TaNbO5 in Pmc21 (-1.5% biaxial strain in the (001) plane) was studied in DFT (r2SCAN), where its computed smallest direct gap equals 3.248 eV.

alpha-mercurous molybdate (+1.6% uniaxial strain along [001]) was studied in r2SCAN+rVV10, where its computed smallest direct gap equals 1.949 eV.

Within hybrid DFT (HSE06), InSc2AlO6 in R3 (+1.5% biaxial strain in the (0001) plane, other dimensions held) is found to have a computed smallest direct gap of 5.250 eV.

Within revPBE, KLaHf2O6 in Fm-3m is found to have a computed smallest direct gap of 2.629 eV.

Within HSE06@PBE, Zr3HfO8 in P4/mmm (at 6 GPa) is found to have a computed smallest direct gap of 5.478 eV.

Within GW (G₀W₀@PBE), SnSi3C4 in P3m1 (+3% biaxial strain in the (0001) plane) is found to have a computed smallest direct gap of 3.456 eV.

Within DFT (PBEsol), Mg4PbSiO8 in F-43m (+3% biaxial strain in the (111) plane, other dimensions held) is found to have a computed smallest direct gap of 1.365 eV.

Within GW (G₀W₀@PBEsol), HfTi3O8 in P-4m2 (+6.75% shear strain between [110] and [001]) (remark: doubtful: the cells may differ in a second way, such as a distortion that only some of them made, so their differences needn't come from the stated change) is found to have a computed smallest direct gap of 4.023 eV.

Within HSE06@PBE, Ag2SiTeO6 in R3 (+2.4% biaxial strain in the (0001) plane) (remark: doubtful: the step to a band edge, which was taken from another method's bands, may not hold here) is found to have a computed smallest direct gap of 1.855 eV.

MgZnO2 in P3m1 (+2% uniaxial strain along [0001], other dimensions held) was studied in DFT (PBEsol), where its computed smallest direct gap equals 1.441 eV. Experiment gives MgZnO2 (alloy, P63mc) a band gap of 4.5 eV (film).

Within HSE06@PBE, MgZnHf2O6 in R3 (-2.4% biaxial strain in the (0001) plane, other dimensions held) is found to have a computed smallest direct gap of 6.741 eV.

Within GW (G₀W₀@PBE), Ge3SiO8 in C2/m is found to have a computed smallest direct gap of 4.587 eV.

Cs2RbI3 in I4/mmm was studied in GW (G₀W₀@PBE), where its computed smallest direct gap equals 6.066 eV.

Within PBE0@PBE, berlinite (AlPO4) in P3121 is found to have a computed smallest direct gap of 8.475 eV.

Within HSE06@PBE, aluminium tantalate in C2/c (+1.5% biaxial strain in the (001) plane) is found to have a computed smallest direct gap of 5.394 eV.

Within DFT (PBE), Ba2ZrTiO6 in P4/mmm (+3% biaxial strain in the (100) plane, other dimensions held) is found to have a computed smallest direct gap of 2.038 eV.

Within GW (G₀W₀@PBE), HgMg3S2Se2 in P3m1 (-2% biaxial strain in the (11-20) plane) is found to have a computed smallest direct gap of 1.885 eV.

rutile MgF2 in P42/mnm (+3% biaxial strain in the (001) plane, other dimensions held) was studied in GW (G₀W₀@PBE), where its computed smallest direct gap equals 10.75 eV. Experimentally, unstrained MgF2 (P42/mnm) has an optical gap of 11.8 eV (single crystal, approximate one-photon absorption edge).

BaPbN2C2S2Cl2 in Pm (-2.4% uniaxial strain along [010]) was studied in WC, where its computed smallest direct gap equals 2.835 eV.

Within HSE06@PBE, α-PbO2-type SnO2 in Pbcn is found to have a computed smallest direct gap of 2.999 eV. When SnO2 (Pbcn) is measured, the band gap is 3.74 eV (film, optical transmission).

InGa2Al3As6 in Pm (+4.5% shear strain between [010] and [001]) was studied in DFT (PBEsol), where its computed smallest direct gap equals 0.644 eV.

Within PBE0@PBE, a 2D form of WSSe (-0.8% biaxial strain in its plane) is found to have a computed smallest direct gap of 3.154 eV.

ScPb2NbO6 in Amm2 (-0.5% biaxial strain in the (001) plane) was studied in DFT (r2SCAN), where its computed smallest direct gap equals 3.174 eV. In experiments on unstrained ScPb2NbO6 (alloy, Pm-3m), the band gap is 3.2 eV (optical absorption edge).

Within HSE06@PBE, MgZn2O3 in Cmc21 (+0.8% uniaxial strain along [010]) is found to have a computed smallest direct gap of 3.063 eV. In experiments on MgZn2O3 (alloy, P63mc), the band gap is 3.99 eV (film, optical transmission).

A 2D form of bismuth(III) selenide was studied in PBEsol+D3(BJ), where its computed smallest direct gap equals 1.239 eV.

TlBiI4 in Cmmm was studied in GW (G₀W₀@PBE), where its computed smallest direct gap equals 1.710 eV.

Within PBE+D3(BJ), ilmenite-type magnesium metagermanate in R-3 is found to have a computed smallest direct gap of 3.587 eV. As measured, MgGeO3 (Pbca) has an optical gap of 5.68 eV (polycrystal, 295 K, diffuse reflectance).

Within revPBE, Ga3PAs2 in Imm2 is found to have a computed smallest direct gap of 1.058 eV.

Within DFT (r2SCAN), Zn5SSe3Te in Imm2 (+0.8% biaxial strain in the (001) plane) is found to have a computed smallest direct gap of 1.483 eV.

h-scandium mononitride was studied in B3LYP, where its computed smallest direct gap equals 2.675 eV. Experiment gives ScN (rock-salt, Fm-3m) a smallest direct gap of 2.1 eV.

Within PW91, KLaSn2O6 in P4/mmm (at 7.5 GPa) is found to have a computed smallest direct gap of 2.284 eV.

Within DFT (LDA), Ga3AlO6 in Cm is found to have a computed smallest direct gap of 2.616 eV. As measured, Al0.5Ga1.5O3 (alloy, monoclinic beta, C2/m) has a band gap of 5.15 eV (film, XPS energy loss onset).